DFT results

r2SCAN+D3(BJ) predicts that SSe3TaW in C2/m has a ΔEf of -0.84 eV atom⁻¹.

LAK gives Ba2IrPtSe6 in Fm-3m (remark: doubtful) an electronic density of states near the Fermi level (within about 0.2 eV) of 1.204 states/eV per atom.

PET-MAD-S 1.6 (machine-learned potential) predicts that Ag2Au4Y in I4/mmm has a ΔEf of -0.41 eV atom⁻¹.

HSE06+D3 predicts that Si2SSe3 in C2/m (C2/m order with 0% unlike pairs) has a computed bandgap energy of 3.14 eV.

rSCAN gives L12 Co3Ta (strained +1.5% in shear between [001] and [110]) an electronic density of states near the Fermi level (within about 0.2 eV) of 0.735 states/eV per atom, an average band velocity magnitude at EF of 2.917 10⁵ m/s, an energy relative to the unstrained structure of 1.405 meV per atom and a σ_shear of 2.813 GPa.

vdW-DF2 predicts that KTaO3 in Pm-3m (+0.75% shear strain between [110] and [001]) has an energy relative to the unstrained structure of 0.225 meV per atom and a σ_shear of 0.718 GPa.

PBEsol predicts that Co8Ta2TiW in P-4m2 has an electronic density of states near the Fermi level (within about 0.4 eV) of 1.461 states/eV per atom, a spin polarisation in the vicinity of the Fermi level of -9.08 % and a largest single-site spin moment (m_max) of 0.305 μ_B.

r2SCAN+D3(BJ) gives C8H10 in P2_1/c (P = 1 GPa) a mean atomic volume of 7.8 Å³/atom. As measured, C8H10 (P21/c) at ambient pressure has a volume of 9.18 Å³/atom (160 K, diffraction).